With PET-MAD-S 1.6 (machine-learned potential), we obtain for Ir3Pa (space group Pm-3m) (+2.4% biaxial strain in the (001) plane, other dimensions held) a wavenumber of the lowest-lying optical phonon at the Brillouin zone centre (negative if imaginary) of 98.58 cm^-1. As measured, ZnS (phase not stated) has an electron mass of 0.28 m_e (300 K). With DFT (PBEsol), we obtain for 10H-ZnS (space group P63mc) an electron effective mass m* of 0.17 mₑ. Calculations on BiNbTe5 (space group Pm) with DFT-LDA (remark: doubtful) yield a hole effective mass (harmonic mean over directions) of 0.416 mₑ. Calculations on CsCl-type CuZr (+1% uniaxial strain along [110]) with EAM (force field) yield an atomic volume of 16.8 Å3/atom. Calculations on CdHgSe3Zn (space group P3m1) with r2SCAN+SOC yield an atomic volume of 26.8 Å3/atom. Calculations on N2ScY (space group C2) with PET-OMAD-S (machine-learned potential) (remark: without LO-TO splitting) yield a highest phonon wavenumber at q = 0 (without LO–TO splitting) of 616 cm^-1. With hybrid DFT (HSE06), we obtain for As3In5PSb (space group Cm) a calculated bandgap energy of 0.38 eV. Calculations on a free-standing 2D crystal of ReS4V (+3% uniaxial strain along a shortest lattice vector) with DFT (r2SCAN) yield a strain energy of 9.644 meV per atom and a uniaxial membrane stress (negative in compression) of 3.567 N/m. Measurements on In0.5Ga0.5N (alloy, wurtzite, P63mc) find a band gap of 1.75 eV (film, 295 K, optical absorption). With rSCAN, we obtain for ordered In0.5Ga0.5N (space group P3m1) a calculated bandgap energy of 0.55 eV. With PW91, we obtain for Ni3Pd (space group Cmmm) an electronic density of states near the Fermi level (within about 0.2 eV) of 1.653 states/eV per atom, a spin polarisation in the vicinity of the Fermi level of -79.74 % and a largest atomic spin magnetic moment of 0.770 μB. Calculations on GaMnOsPt (space group F-43m) with PET-OMat-S (machine-learned potential) (remark: not the ground state) yield a polycrystalline P-wave velocity of 4.492 km s⁻¹, an isotropic aggregate V_S of 2.203 km s⁻¹ and a Debye temperature derived from elastic moduli of 303.1 K. When SrRuO3 (Pnma) is measured, the ordered moment is 1.4 μB (for Ru, neutron powder diffraction). Calculations on SrRuO3 (space group I4/mcm) with LAK yield an electronic density of states near the Fermi level (within about 0.2 eV) of 0.263 states/eV per atom, a spin polarisation in the vicinity of the Fermi level of -82.92 % and a largest atomic spin magnetic moment of 1.457 μB. Calculations on ZrTi3O8 (space group P2/m) (-3% biaxial strain in the (100) plane) with GFN1-xTB (tight binding) yield an atomic volume of 9.6 Å3/atom. Calculations on a sheet of Ga3As2N (on the lattice of Ga3P2N) with DFT-LDA yield a hole effective mass (harmonic mean over directions) of 0.515 mₑ. With SevenNet-0 (machine-learned potential), we obtain for magnesium phosphide (space group Pn-3m) (-0.75% biaxial strain in the (111) plane) a wavenumber of the lowest-lying optical phonon at the Brillouin zone centre (negative if imaginary) of 64.66 cm^-1. Calculations on Ga3AlN4 (space group Amm2) (+1% uniaxial strain along [010]) with DFT (PBEsol) (remark: without LO-TO splitting) yield a highest phonon wavenumber at q = 0 (without LO–TO splitting) of 689 cm^-1. Calculations on Ni3PtSi4 (space group R3) (-3% biaxial strain in the (0001) plane) with DFT (PBE) yield an a-axis length of 6.364 Å, a length of lattice vector c of 8.320 Å, a mass density of 8.255 g/cm^3, a mean nearest-neighbour distance of 2.384 Å, a shortest Pt–neighbor distance in the first coordination shell of 2.457 Å and a largest Pt–ligand distance in the first coordination shell of 2.868 Å. Experiment gives HfTa4C5 (Fm-3m) a Young's modulus of 459 GPa (ceramic, hot-pressed, 6.6% porosity). Calculations on tetratantalum hafnium pentacarbide (space group R-3m) with PET-OMAD-S (machine-learned potential) yield a G_H of 166.7 GPa, a Young's modulus (Voigt–Reuss–Hill average) of 420.0 GPa, an elastic constant C11 of 502.8 GPa, an elastic constant C12 of 162.7 GPa, an elastic constant C13 of 210.3 GPa and an elastic constant C33 of 451.2 GPa. With DFT (PBEsol), we obtain for Hf2NbO8V (space group Cmm2) an atomic volume of 11.6 Å3/atom. Experiment gives LaFeO3 (orthorhombic perovskite, Pnma) at ambient pressure a saturation moment per atom of 0.0088 μB (single crystal, in a saturating field, weak ferromagnetic moment of canted antiferromagnet). With HSEsol, we obtain for cubic lanthanum ferrite (at 7.5 GPa) (remark: doubtful) a magnetization M of 1.00 μB per atom. With DFT-LDA, we obtain for CdMnSeTe (space group R3m) (+2% uniaxial strain along [0001], other dimensions held) (remark: not the ground state) a calculated bandgap energy of 0.32 eV. Calculations on η-AuSn4 (space group Ccce) (-2.25% biaxial strain in the (001) plane) with DFT (PBE) yield a calculated bandgap energy of 0.00 eV. Calculations on AlB5P6 (space group Pm) with rev-vdW-DF2 yield an atomic volume of 13.1 Å3/atom. As measured, unstrained K2HgO2 (I4/mmm) has a = 3.92, c = 13.974 Å (diffraction). Calculations on K2HgO2 (space group I4/mmm) (-1% biaxial strain in the (110) plane) with DFT (PBEsol) yield an a-axis length of 3.870 Å, a length of lattice vector c of 13.72 Å, a mass density of 5.021 g/cm^3, a mean nearest-neighbour distance of 2.208 Å, a shortest K–neighbor distance in the first coordination shell of 2.581 Å and a largest K–ligand distance in the first coordination shell of 2.783 Å. Calculations on GeSn2Te3 (space group P-3m1) (+3.6% shear strain between [1-100] and [11-20]) with DFT (PBE) yield a strain energy of 4.212 meV per atom and a shearing stress (τ) of 1.199 GPa. With DFT (PBE), we obtain for AgCdZn2 (space group Fm-3m) (on the lattice of MgAgZn2) an electronic density of states near the Fermi level (within about 0.2 eV) of 0.180 states/eV per atom and an average electron speed at the Fermi level of 15.73 10⁵ m/s. With DFT-LDA, we obtain for W2GeSi3 (space group Amm2) (-2.25% biaxial strain in the (001) plane) an electronic density of states near the Fermi level (within about 0.2 eV) of 0.143 states/eV per atom. With PBE+D3(BJ), we obtain for indium monosulfide (space group C2/m) a wavenumber of the lowest-lying optical phonon at the Brillouin zone centre (negative if imaginary) of 53.29 cm^-1. With SevenNet-0 (machine-learned potential), we obtain for Cu2O10Se2Tl (space group C2/m) (+3% biaxial strain in the (001) plane) (remark: doubtful: it relaxed to a cell whose proportions differ from the given one's by over 8%) a strain energy of 2.998 meV per atom and a ⟨σ_∥⟩ (tension positive) of 0.925 GPa. With DFT (PBE), we obtain for NbReS2Te2 (space group P-6m2) an electronic density of states near the Fermi level (within about 0.2 eV) of 0.529 states/eV per atom. Calculations on Bi2GeSb2Te7 (space group P3m1) (+1.5% biaxial strain in the (0001) plane) with rev-vdW-DF2 yield a relative change in the (0001) interplanar spacing of -1.684 %. Calculations on ordered Sn0.25Ge0.625Si0.125 (space group Pm) (+1.5% uniaxial strain along [100]) with DFT (PBEsol) yield a strain energy of 1.654 meV per atom and an applied uniaxial stress (σ > 0 for tension) of 1.343 GPa.